Simulation summary

formula & space group & case & experiment & functional & remark & result \\
\hline
PbBe$_4$SSe$_4$ & I$\bar{4}$m2, no. 119 & same cell size and shape as CdBe$_4$SSe$_4$ & - & r2SCAN+SOC & - & calculated smallest valence-to-conduction band gap at the same k-point 1.376 eV \\
zinc blende HgTe & - & - & volume 33.70 Å³/atom (diffraction) & LDA & - & volume per atom 33.9 A^3/atom \\
orthorhombic CuGeO$_3$ & Pmma, no. 51 & ε$_{biax}$ = +1% in the (001) plane & - & rVV10 & not the ground state & largest on-site spin moment 0.646 μ_B; strain-induced change in total energy 1.227 meV per atom; average in-plane stress (tensile positive) 1.577 GPa \\
MgRh$_5$ & P$\bar{6}$2m, no. 189 & ε$_{biax}$ = +1% in the (0001) plane & - & N12 & - & density of states within about 0.2 eV of the Fermi energy 1.305 states/eV per atom; strain-induced change in total energy 3.601 meV per atom; average in-plane stress (tensile positive) 3.700 GPa \\
W$_2$NbRu$_2$Cu & P4mm, no. 99 & same cell size and shape as Ta$_2$NbRu$_2$Cu & - & WC & - & density of states within about 0.2 eV of the Fermi energy 1.121 states/eV per atom \\
ordered Sn$_{0.5}$Ge$_{0.5}$O$_2$ & Pmmm, no. 47 & - & - & SG4 & - & volume per atom 10.9 A^3/atom \\
B$_2$CTe & I$\bar{4}$2d, no. 122 & - & - & WC & - & calculated smallest valence-to-conduction band gap at the same k-point 0.229 eV \\
Ti$_2$V$_2$CN & Imm2, no. 44 & - & - & r2SCAN & - & density 5.162 g/cc; mean NN distance 1.984 angstrom; a-axis length 3.910 angstrom; b-axis length 4.280 angstrom; cell parameter along the c axis 8.599 angstrom; ⟨d$_{NN}$⟩ (V site, 3-fold coordination) 1.964 angstrom \\
AlInGaBAs$_4$ & Pm, no. 6 & - & - & HSE06 & - & calculated band-gap energy 0.93 eV \\
NaLi$_2$S$_9$ & Imm2, no. 44 & - & - & HSE06 & - & calculated band-gap energy 0.00 eV \\
Ti$_3$S$_2$Se$_4$ & P3m1, no. 156 & - & - & BEEF-vdW & - & density of states within about 0.2 eV of the Fermi energy 0.290 states/eV per atom \\
BaRhGa3 & I4mm & - & - & AM05 & doubtful: it includes the strain energy of another functional's geometry & formation energy per atom -0.48 eV atom⁻¹ \\
rock salt CaO & Fm$\bar{3}$m, no. 225 & -3% [110] uniaxial strain & unstrained CaO (Fm-3m): density 3.32 g/cm³ (theoretical density) & r2SCAN & - & density 3.406 g/cc; mean NN distance 2.379 angstrom; smallest first-neighbour distance of calcium 2.379 angstrom; maximum first-shell Ca–neighbour separation r$_{max}$ 2.416 angstrom; avg. transverse strain ε$_T$ 0.670 % \\
Mg2Si & Fm-3m & +3% biaxial strain in the (110) plane & unstrained Mg2Si (Fm-3m): volume 21.22 Å³/atom (diffraction) & mBEEF & - & volume per atom 21.8 A^3/atom \\
Co$_2$N & Pnnm, no. 58 & shear strain of +1.8% between the [010] and [100] directions & - & r2SCAN & without LO-TO splitting & highest optical phonon frequency at Γ 636 cm^-1 \\
MgAg$_2$SiSe$_4$ & I$\bar{4}$, no. 82 & - & - & HSE06 & - & formation energy per atom -0.65 eV atom⁻¹ \\
HfNb$_3$Ti$_2$N$_6$ & P3m1, no. 156 & - & - & PET-OMAD-S (machine-learned potential) & - & min. optical phonon freq. at Γ (imag. as negative) 75.80 cm^-1 \\
Mg$_2$Si$_2$PSbAs$_2$ & C2, no. 5 & - & - & r2SCAN & - & electron effective mass 0.30 m_e \\
Au$_3$NbTe$_4$ & P$\bar{4}$3m, no. 215 & - & - & r2SCAN50 & - & calculated smallest valence-to-conduction band gap at the same k-point 3.662 eV \\
CaScPt$_2$ & Amm2, no. 38 & - & - & SevenNet-l3i5 (machine-learned potential) & - & maximum zone-centre vibrational frequency of the computational cell 220.2 cm^-1 \\
MoCu$_4$ & R$\bar{3}$m, no. 166 & - & - & PBEsol & - & formation energy per atom 0.17 eV atom⁻¹ \\
Rh3In & Pm-3m & on the lattice of Pt3In & - & SG4 & - & min. optical phonon freq. at Γ (imag. as negative) 101.1 cm^-1 \\
SrRu$_2$O$_6$ & P$\bar{3}$1m, no. 162 & (0001) in-plane biaxial strain of -4.5%, no out-of-plane cell relaxation & - & PET-MAD-S 1.6+D3(BJ) (machine-learned potential) & - & strain-induced change in total energy 60.30 meV per atom; average in-plane stress (tensile positive) -16.99 GPa \\
Ti2CuPtGa2 & P-6m2 & - & - & PBEsol & - & density of states within about 0.2 eV of the Fermi energy 0.760 states/eV per atom; Voigt–Reuss–Hill shear modulus 67.96 GPa; aggregate Young's modulus Y (VRH) 178.4 GPa; elastic stiffness coefficient c$_{11}$ 295.9 GPa; elastic stiffness coefficient c$_{12}$ 132.5 GPa; elastic stiffness coefficient c$_{13}$ 97.11 GPa \\